DFT (PBEsol) predicts that Zn3Se2Te (space group P63mc) has a V/N of 24.1 A^3/atom.

DFT (PBEsol) predicts that tetragonal KCuVN$_2$ (space group P$\bar{4}$m2) has a V/N of 14.9 A^3/atom.

PET-MAD-S 1.6 (machine-learned potential) gives trigonal Sn$_2$Si$_6$C$_7$Ge (space group P3m1) (-2% biaxial strain in the (0001) plane) a V/N of 12.5 A^3/atom.

rigid-ion Morse (force field) predicts that orthorhombic SnGeO$_4$ (space group Pmn2$_1$) (+2% uniaxial strain along [100]) has a V/N of 10.7 A^3/atom.

DFT (PBE) gives orthorhombic Ta$_2$WTiSi$_4$ (space group Pmm2) a V/N of 15.5 A^3/atom.

DFT-LDA predicts that hexagonal ZnSnN$_2$ (space group P$\bar{6}$m2) has a V/N of 14.0 A^3/atom.

DFT (PBEsol) predicts that orthorhombic ZrO$_2$ (space group Pbca) has a V/N of 13.2 A^3/atom. Measurements on ZrO2 (P21/c) find a volume of 11.72 Å³/atom (diffraction).

SevenNet-0 (machine-learned potential) gives orthorhombic VNbO$_4$ (space group Cmmm) (-3.6% uniaxial strain along [100]) a V/N of 11.4 A^3/atom.

DFT (PBEsol) predicts that orthorhombic MnFe$_2$Pd$_4$Ni$_5$ (space group Pmm2) (-1.2% biaxial strain in the (100) plane) has a V/N of 12.1 A^3/atom.

MACE-MPA-0 (machine-learned potential) gives rhombohedral TiTa$_2$NbCo$_8$ (space group R3m) (+0.8% uniaxial strain along [0001]) a V/N of 12.7 A^3/atom.

optB88-vdW gives W2Ta2Se7Te (space group Pm) a V/N of 22.9 A^3/atom.

DFT (PBEsol) gives PbSb2O6-type SrSb$_2$O$_6$ (space group P$\bar{3}$1m) a V/N of 14.6 A^3/atom. Experimentally, it has a volume of 14.35 Å³/atom (294 K, diffraction).